Computed values

Formula	Symmetry	System	Theory	Remark	Result	observed
BiInSe3	-	sheet, -0.8% biaxial strain in its plane	PBE	-	softest optical mode frequency at q = 0 (negative if unstable) 26.91 1/cm	-
Mn2RhCo	Fm-3m	-	PBE	-	magnetic moment per atom 2.01 μB per atom	-
EuAu5Si3	Cmcm	-	PBE+U	-	magnetic moment per atom 0.00 μB per atom	-
AlLaFe2O6	R3	-	r2SCAN0	-	theoretical E_gap 4.89 eV	-
TlCl	Fm-3m	-	PBE	-	unit-cell edge length a 6.521 Å; density 5.745 g cm⁻³; mean nearest-neighbor separation 3.261 Å; minimum distance from Tl to any other atom 3.261 Å	density 6.37 g/cm³ (NaCl structure); TlCl (Fm-3m): a = 6.3 Å (film)
Li3AgAuF5	Imm2	-	PBE+D3(BJ)	doubtful	electronic DOS in a window of about ±0.2 eV centered on the Fermi energy 0.194 states/eV per atom	-
KBiTe2	R-3m	-	GW (G0W0 from PBE)	-	theoretical smallest valence-to-conduction band gap at the same k-point 1.797 eV	-
Ti2SSe2Te	P3m1	-1.5% biaxial strain in the (0001) plane	rev-vdW-DF2	-	theoretical E_gap 0.00 eV	-
InGa3Se3S	P3m1	+3% shear strain between [11-20] and [0001]	PBE0@PBE	-	theoretical E_gap 1.95 eV	-
NiPd	P4mm	-	SCAN	-	electronic DOS in a window of about ±0.4 eV centered on the Fermi energy 0.946 states/eV per atom; near-E_F spin polarization -64.70 %; maximum local spin moment 0.995 μ_B	-
LuF3	P-3m1	at 8 GPa	PBEsol	-	density 7.836 g cm⁻³; change in cell volume -6.876 %	LuF3 (Pnma) at ambient pressure: density 8.3 g/cm³
BaCuO2	Pmma	-	MACE-MPA-0 (machine-learned potential)	-	V/N 16.3 A^3/atom	-